| crystal | space group | system | theory | remark | result | measured |
|---|---|---|---|---|---|---|
| Ag3In2(PO4)3 | C2/c | - | r2SCAN | - | F$_{vib}$ including zero-point energy at 50 K 77 meV per atom; F$_{vib}$ including zero-point energy at 100 K 74 meV per atom; F$_{vib}$ including zero-point energy at 200 K 61 meV per atom; F$_{vib}$ including zero-point energy at 298 K 42 meV per atom; F$_{vib}$ including zero-point energy at 600 K -53 meV per atom; F$_{vib}$ including zero-point energy at 1000 K -231 meV per atom | - |
| Sr2MnTeO6 | I4/m | - | r2SCAN+U | - | cell volume per atom 13.0 Å³/atom | - |
| čejkaite (sodium uranyl tricarbonate) | Cc, monoclinic | - | r2SCAN | signs depend on the cell's orientation | piezoelectric coefficient d$_{11}$ 2.6 pC/N; piezoelectric coefficient d$_{12}$ -2.5 pC/N; piezoelectric coefficient d$_{13}$ -0.1 pC/N; piezoelectric coefficient d$_{15}$ -3.2 pC/N; piezoelectric coefficient d$_{24}$ 2.8 pC/N; piezoelectric coefficient d$_{26}$ -6.4 pC/N | - |
| Ca$_2$LaO$_6$Sb | P2$_1$/c, monoclinic | positive charge carriers (holes) | HSE06 with spin–orbit coupling | - | thermoelectric power at 600 K and a carrier density of 1e+18 cm⁻³ 757 μV/K; thermoelectric power at 600 K and a carrier density of 1e+19 cm⁻³ 559 μV/K; thermoelectric power at 600 K and a carrier density of 1e+20 cm⁻³ 363 μV/K; thermoelectric power at 600 K and a carrier density of 1e+21 cm⁻³ 181 μV/K | - |
| FLiNaNiO$_4$P | P2$_1$/c, monoclinic | - | r2SCAN+U | - | highest phonon frequency ω$_{max}$ 1165 cm-1; highest zone-center longitudinal optical phonon frequency 1162 cm-1; ⟨ω$_{ph}$⟩ 420 cm-1; Debye temperature from the first moment of the phonon density of states 806 K; width of the largest phonon bandgap 322 cm-1; zero-point vibrational energy (ZPVE) 78.1 meV per atom | - |
| Hf$_3$N$_4$ (hafnium(IV) nitride) | C2/m, monoclinic | - | r2SCAN | - | cell volume per atom 13.1 Å³/atom | Hf3N4 (I-43d): volume 10.75 Å³/atom (diffraction) |
| Ba$_6$Ni$_5$O$_{15}$ | R32, rhombohedral | - | PBEsol+U | - | elastic tensor component C$_{11}$ 171 GPa; elastic tensor component C$_{12}$ 75.8 GPa; elastic tensor component C$_{13}$ 59.8 GPa; elastic tensor component C$_{33}$ 252 GPa; elastic tensor component C$_{44}$ 38.4 GPa; elastic tensor component C$_{14}$ -2.0 GPa | - |
| Cu$_2$HgO$_4$ | I4$_1$/a, tetragonal | free carriers (electrons) | r2SCAN with spin–orbit coupling | The undoped crystal's own electrons and holes change the coefficient by 10 μV/K or more up to 10¹⁹ per cm³ at 600 K and up to 10²⁰ at 900 K, and the second set's often at heavier doping and lower temperature too. Those values hang on the gap, and on giving electrons and holes the same relaxation time. r2SCAN usually makes a gap too narrow. HSE06 gives these bands a gap of 1.58 eV | thermoelectric power at 900 K and a carrier density of 1e+18 cm⁻³ -229 μV/K; thermoelectric power at 900 K and a carrier density of 1e+19 cm⁻³ -241 μV/K; thermoelectric power at 900 K and a carrier density of 1e+20 cm⁻³ -278 μV/K; thermoelectric power at 900 K and a carrier density of 1e+21 cm⁻³ -142 μV/K | - |
| BaNb$_8$O$_{14}$ | Pbam, orthorhombic | - | r2SCAN | - | F$_{vib}$ including zero-point energy at 50 K 65 meV per atom; F$_{vib}$ including zero-point energy at 100 K 64 meV per atom; F$_{vib}$ including zero-point energy at 200 K 56 meV per atom; F$_{vib}$ including zero-point energy at 298 K 41 meV per atom; F$_{vib}$ including zero-point energy at 600 K -42 meV per atom; F$_{vib}$ including zero-point energy at 1000 K -208 meV per atom | - |
| Y$_2$Se$_3$ (yttrium(III) selenide) | C2/m, monoclinic | - | HSE06 with spin–orbit coupling | - | undoped Seebeck coefficient along the best-conducting direction at 900 K -434 μV/K; intrinsic S at T = 900 K along the principal axis with the second-largest σ -386 μV/K; intrinsic S at T = 900 K along the principal axis with the smallest σ -246 μV/K | - |
| MnAlSi | Pnma | - | r2SCAN | - | dominant Raman mode frequency 519 cm-1; area percentage of the strongest Raman peak 59; Raman scattering efficiency S of the strongest mode 3500 ×10⁻⁹ per cm per sr; total Raman scattering efficiency S 6000 ×10⁻⁹ per cm per sr; average electronic permittivity ε$_{el}$ 19.30 | - |
| H$_5$InO$_7$P$_2$ | P6$_3$mc, hexagonal | - | r2SCAN | - | NLO coefficient d$_{powder}$ 0.34 pm/V; d$_{max}$ for E(2ω) ∥ E(ω) 0.40 pm/V; Miller's delta 0.085 pm/V | - |